Computed values

Task: estimate the LDA result for Ga₄N₃P [No. 44] (remark: doubtful: it includes the strain energy of another functional's geometry).
Answer: E_f -0.21 eV atom⁻¹

Task: estimate the rigid-ion Morse (force field) result for sodalite-type MgO (under biaxial strain of -2% in the (001) plane).
Answer: energy relative to the unstrained structure 6.881 meV/atom and ⟨σ_∥⟩ (tension positive) -3.740 GPa

Q: What does GW (G0W0 from PBE) give for h-BN [P63/mmc]?
A: The calculated band gap is 5.08 eV.
Experimentally, it has an optical gap of 5.9 eV (hexagonal (hBN), electron energy loss spectroscopy).

Q: What does PBEsol give for NaBaZrBiO6 [F-43m]?
A: The E_f is -2.23 eV atom⁻¹.